{"formula": "Ca2HfS4", "sg": "No. 139", "xc": "optPBE-vdW", "remark": "without LO-TO splitting", "maximum zone-center phonon frequency (no LO-TO splitting) [1/cm]": 396}
{"formula": "β-Ga2O3", "sg": "No. 12", "case": "under biaxial strain of -1.2% in the (100) plane", "xc": "HSE06", "calculated electronic band gap [eV]": 4.3, "lab value": "unstrained Ga2O3 (C2/m): band gap 4.9 eV (bulk)"}
{"formula": "BaSnO3", "sg": "No. 167", "xc": "r2SCAN", "ε(0)": 18, "lab value": "BaSnO3 (perovskite, Pm-3m): static permittivity 20 (ceramic, 293 K, at 1 MHz)"}
{"formula": "ordered Cs1.5K0.5AuP", "sg": "No. 6", "xc": "HSE06", "mean atomic volume [Å³/atom]": 34}
{"formula": "hexagonal CdSe", "case": "+1% uniaxial deformation along [1-100]", "xc": "bond-order (force field)", "strain energy [meV/atom]": 0.433, "uniaxial tensile stress (negative in compression) [GPa]": 0.529}
{"formula": "NbAs2", "sg": "No. 12", "xc": "N12", "mean atomic volume [Å³/atom]": 17, "lab value": "volume 18.01 Å³/atom (295 K, diffraction)"}
{"formula": "ordered Ta0.6Nb0.4", "sg": "No. 166", "xc": "PET-OMat-S (machine-learned potential)", "compression modulus [GPa]": 178}
{"formula": "AgLiMgO2", "sg": "C2/m", "xc": "HSE06", "avg. NN distance at the Ag site (18 neighbors) [Å]": 2.883}